When Sn$_2$Au$_2$CuAg$_3$ (space group Pm) is calculated with DFT (LDA), the calculated band-gap energy is 0.00 eV. We ran LAK on In$_2$AsSb (space group C222) and found that its calculated band-gap energy is 0.00 eV. Experiment gives InAs0.50Sb0.50 (alloy, zinc blende, F-43m) a band gap of 0.11 eV (film, 5 K, magneto-infrared transmission). When HfWSiPd (space group Pmmm) (at 2.5 GPa) is calculated with DFT-PBE, the calculated band-gap energy is 0.00 eV. When GeSc$_3$SbSe$_7$ (space group P3m1) is calculated with rVV10, the calculated band-gap energy is 0.84 eV. When TiPBr (space group P3m1) is calculated with DFT (LDA), the calculated band-gap energy is 1.10 eV. We ran PBE0 on ruthenium diselenide (space group Pnnm) (uniaxial strain ε = -2.4% along [010]) and found that its calculated band-gap energy is 2.06 eV. When unstrained RuSe2 (Pa-3) is measured, the band gap is 0.9 eV. When CdPbS$_2$ (space group P3m1) (external pressure of 4.5 GPa) is calculated with PBE0, the calculated band-gap energy is 2.16 eV. When La2Ag4MgTl (space group P4/mmm) is calculated with r2SCAN+rVV10, the calculated band-gap energy is 0.00 eV. When NbRb$_3$S$_4$ (space group I$\bar{4}$2m) is calculated with HSE06@PBE, the calculated band-gap energy is 3.67 eV. When spinel cadmium indate (space group Fd$\bar{3}$m) (-2% (110) biaxial strain) is calculated with HSE06@PBE, the calculated band-gap energy is 2.32 eV. We ran DFT (LDA) on GeSiC$_2$ (space group Pmm2) and found that its calculated band-gap energy is 0.00 eV. We ran SCAN on Sn$_2$Si$_3$CGe$_4$ (space group Imm2) (+2% (001) biaxial strain) and found that its calculated band-gap energy is 0.00 eV. When MoHfN$_2$ (space group P$\bar{3}$m1) is calculated with rSCAN, the calculated band-gap energy is 0.00 eV. When tungsten dinitride (space group Fd$\bar{3}$m) (uniaxial strain ε = +4.5% along [001]) is calculated with HSE06@PBE, the calculated band-gap energy is 1.48 eV. We ran DFT-PBE on Sc3AlO6 (space group Cm) and found that its calculated band-gap energy is 3.75 eV. We ran DFT-PBE on Mo$_3$TaTi$_2$ (space group Cmmm) and found that its calculated band-gap energy is 0.00 eV. We ran HSE06@PBE on alpha-quartz silicon dioxide (space group P3$_1$21) (-1% (0001) biaxial strain) and found that its calculated band-gap energy is 7.75 eV. In experiments on unstrained SiO2 (α-quartz, P3121), the band gap is 8.9 eV. When AlMoTi$_2$C$_2$ (space group P6$_3$mc) (-2% (11$\bar{2}$0) biaxial strain) is calculated with DFT-r2SCAN, the calculated band-gap energy is 0.00 eV. When SnAuCe (space group P6$_3$mc) (uniaxial strain ε = +2% along [0001]) is calculated with MS2, the calculated band-gap energy is 0.00 eV. When Sn$_2$SSe (space group R$\bar{3}$m) (-1.5% (11$\bar{2}$0) biaxial strain) is calculated with LAK, the calculated band-gap energy is 0.00 eV. We ran DFT (LDA) on In$_5$SbSe$_2$Te$_7$ (space group P3m1) and found that its calculated band-gap energy is 0.00 eV. When Nb$_3$TaP$_4$ (space group C2) (uniaxially strained by +2.25% along [100], zero transverse strain) is calculated with DFT-HSE06, the calculated band-gap energy is 0.00 eV. We ran DFT-PBE on CuGaAsCl (space group Cc) (-1.5% uniaxial strain along [010]) and found that its calculated band-gap energy is 0.35 eV. When WPbS$_3$Se (space group P3m1) is calculated with DFT-PBEsol, the calculated band-gap energy is 0.00 eV. When MoWS$_4$ (space group P$\bar{6}$m2) (+3% biaxial strain in (0001), no Poisson relaxation) is calculated with HSE06@PBE, the calculated band-gap energy is 1.01 eV. In the lab, unstrained MoWS4 (alloy, P63/mmc) shows a band gap of 1.4 eV (photoluminescence at ambient conditions). When a sheet of TaS2 (+2% biaxial strain in its plane) is calculated with DFT (LDA), the calculated band-gap energy is 0.00 eV. When ferrous selenide (space group Cmme) (external pressure of 4 GPa) is calculated with rev-vdW-DF2, the calculated band-gap energy is 0.00 eV. When Y3Sc4N7 (space group R3m) is calculated with SCAN, the calculated band-gap energy is 0.36 eV. We ran HSE06@PBE on AlIn$_2$P$_3$ (space group P3m1) and found that its calculated band-gap energy is 2.01 eV. When lanthanum lutetium oxide (space group P3m1) is calculated with DFT-HSE06, the calculated band-gap energy is 5.75 eV. Experiment gives LaLuO3 (Pnma) an optical gap of 5.6 eV (at an unstated temperature, on a single crystal). When BaSnO3 (space group Imma) (+1.6% uniaxial strain along [001], other dimensions held) is calculated with PBE+D3, the calculated band-gap energy is 0.77 eV. In the lab, unstrained BaSnO3 (perovskite, Pm-3m) shows a band gap of 3.1 eV. We ran DFT-PBEsol on Sn4ZnSe5 (space group I4/mmm) (at 2 GPa) and found that its calculated band-gap energy is 0.00 eV.